| crystal | space group | functional | remark | result | measured |
|---|---|---|---|---|---|
| chalcocyanite (CuSO₄) | - | r2SCAN+U, with HSE06's ε∞ | - | static dielectric constant κ 7.4 | static permittivity 10.3 (298 K) |
| NbFeSb half-Heusler | - | rev-vdW-DF2 | - | cell length a 5.930 Å | a = 5.95 Å (half-Heusler, ceramic) |
| CsBi3Se5 | Pnma | LAK | - | cell length a 23.064 Å; b 4.271 Å; c 12.791 Å | a = 22.74, b = 4.171, c = 12.472 Å (293 K, diffraction, on the paper's own axes) |
| rhombohedral Bi₂Te₃ | No. 166 | r2SCAN+D3 | of the electrons alone, at long wavelengths | optical refractive index 4.91; optical birefringence 1.01 | refractive index 9.2 (single crystal, at 11000 nm, 118 K, infrared) |
| rock-salt NbC | - | rVV10 | - | TO phonon frequency at Γ 498 cm-1 | zone-centre TO phonon 17 THz (zone-centre optical mode, TO and LO not distinguished) |
| spinel CuV₂S₄ | - | SCAN | - | mean atomic volume 17.0 Å^3/atom | - |
| Pb₃O₄ | No. 135 | hybrid DFT (HSE06) | - | calculated VBM–CBM gap 2.20 eV | band gap 2.1 eV (powder, optical) |
| pyrochlore Y₂Ti₂O₇ | No. 227 | r2SCAN+rVV10 | without LO-TO splitting | highest optical phonon frequency at Γ 792 cm-1 | - |